Simulation summary

Experimentally, unstrained Si (Fd-3m) has a highest zone-centre phonon of 520 cm⁻¹ (Raman scattering). With SevenNet-0 (machine-learned potential), we obtain for R8 Si [R-3] (-0.5% biaxial strain in the (0001) plane) (remark: without LO-TO splitting) a maximum zone-center phonon frequency (no LO-TO splitting) of 339 1/cm. Calculations on Ga4In3Sb2As5 [R3m, rhombohedral] with PET-OMAD-S (machine-learned potential) (remark: without LO-TO splitting) yield a maximum zone-center phonon frequency (no LO-TO splitting) of 249 1/cm. With PBEsol, we obtain for ZnMg5O6 [Cmmm, orthorhombic] (remark: without LO-TO splitting) a maximum zone-center phonon frequency (no LO-TO splitting) of 562 1/cm. With SevenNet-l3i5 (machine-learned potential), we obtain for CdSn2S3 [P-3m1, trigonal] (remark: without LO-TO splitting) a maximum zone-center phonon frequency (no LO-TO splitting) of 246 1/cm. As measured, unstrained CsO2 (I4/mmm) has a highest zone-centre phonon of 1137 cm⁻¹ (300 K, Raman). With r²SCAN, we obtain for tetragonal CsO2 [I4/mmm] (-1% biaxial strain in the (001) plane) (remark: without LO-TO splitting) a maximum zone-center phonon frequency (no LO-TO splitting) of 1207 1/cm. In the lab, Si0.5Ge0.5 (diamond-type random alloy, Fd-3m) shows a highest zone-centre phonon of 490 cm⁻¹ (film, 300 K, Raman scattering). With Tersoff (force field), we obtain for SiGe [Imm2, orthorhombic] (-1.5% biaxial strain in the (100) plane) (remark: without LO-TO splitting) a maximum zone-center phonon frequency (no LO-TO splitting) of 537 1/cm. Calculations on Ge2SSe3 [C2, monoclinic] (+1.6% uniaxial strain along [001]) with PBE (remark: without LO-TO splitting) yield a maximum zone-center phonon frequency (no LO-TO splitting) of 345 1/cm. With SevenNet-0 (machine-learned potential), we obtain for MnPdCoFe [Pmmm, orthorhombic] (remark: doubtful: it relaxed to a cell whose proportions differ from the given one's by over 8%; without LO-TO splitting) a maximum zone-center phonon frequency (no LO-TO splitting) of 260 1/cm.